Computed values

Ni3InH (space group No. 221); r2SCAN meta-GGA; atomic volume: 10.4 A^3/atom
α-cadmium sulphate; r2SCAN meta-GGA; atomic volume: 12.2 A^3/atom; vs expt.: volume = 12.12 Å³/atom (diffraction)
TiIrBe2 (space group Fm-3m), (100) surface; r2SCAN meta-GGA; γ_surf: 2.44 J/m^2
Sr2CuO2Cl (space group No. 166); r2SCAN+U+rVV10; net spin moment: 0.00 μB per atom
MgAu2 (space group No. 62); r2SCAN+rVV10; net spin moment: 0.00 μB per atom
Ni7B3 (space group No. 186); r2SCAN meta-GGA; theoretical density: 8.23 g/cc; ΔE vs. competing phases: 15 meV per atom; cohesive energy: 5.37 eV per atom; DOS at the Fermi level: 0.48 per eV per atom
Mg2RuSn (space group No. 194); r2SCAN meta-GGA; heat of formation: -0.18 eV per atom
Ta3AlC2 (space group No. 194); r2SCAN, intrinsic part, bands filled at 300 K; r2SCAN spin Hall conductivity with spin polarization parallel to the spin current: 270 ħ/e S/cm; spin Hall conductivity (r2SCAN): -587 ħ/e S/cm
BiZrO4 (space group No. 2); HSE06 hybrid DFT; calculated smallest valence-to-conduction band separation at the same k-point: 2.26 eV
CdAlSbSe (space group No. 160); r2SCAN meta-GGA; net spin moment: 0.00 μB per atom
ZrMoAl6 (space group No. 123); r2SCAN meta-GGA; shear modulus of elasticity: 99 GPa; modulus of elasticity in tension: 236 GPa
Y3Co2B2N3 (space group No. 139); r2SCAN meta-GGA (remark: the magnetic order is undecided); site magnetic moment (max.): 0.12 μ_B; μ_0M: 0.02 T; abs(P(E_F)): 26 %; E(lowest non-FM order) − E(FM): 1 meV per magnetic atom
Sr3Pd2Bi3 (space group Cmcm); r2SCAN+rVV10; shear modulus of elasticity: 28 GPa; modulus of elasticity in tension: 72 GPa
ThMn2Co3 (space group P6/mmm); r2SCAN meta-GGA; theoretical density: 9.46 g/cc; ΔE vs. competing phases: 109 meV per atom; cohesive energy: 4.50 eV per atom; DOS at the Fermi level: 0.96 per eV per atom
Ac2Be2O5 (space group No. 15); HSE06 hybrid DFT; net spin moment: 0.00 μB per atom
Sr2Ag5Zn5 (space group No. 47); r2SCAN with the coupling to phonons; Sommerfeld coefficient γ (r2SCAN, SOC-corrected where applicable): 16.26 mJ/(mol K²)